Task: estimate the r2SCAN+rVV10 result for α-arsenic(III) telluride [No. 12].
Answer: bulk-to-shear modulus ratio 1.43, longitudinal sound velocity vL 2.90 km s⁻¹, transverse wave speed cT 1.74 km s⁻¹, average acoustic velocity 1.93 km s⁻¹, TD 186 K and minimal lattice thermal conductivity (k_min) 0.37 W/(m·K)
In the lab, As2Te3 (C2/m) shows a transverse speed of sound of 1 km/s (single crystal) and a Debye temperature of 179 K (polycrystal, calorimetric, low-temperature specific heat). In the lab, As2Te3 (amorphous) shows a longitudinal speed of sound of 1.6 km/s (295 K, stress wave across film thickness, picosecond pump-probe).

Q: What does r2SCAN+U give for the rubidium thallium molybdenum fluoride Rb2TlMo3F12 [No. 12]?
A: The valence-band effective DOS at room temperature is 3.9e+20 per cm³, the energy offset ΔE to the next same-spin valence band is 0.15 eV and the depth of the opposite-spin valence-band top below the VBM is 0.21 eV.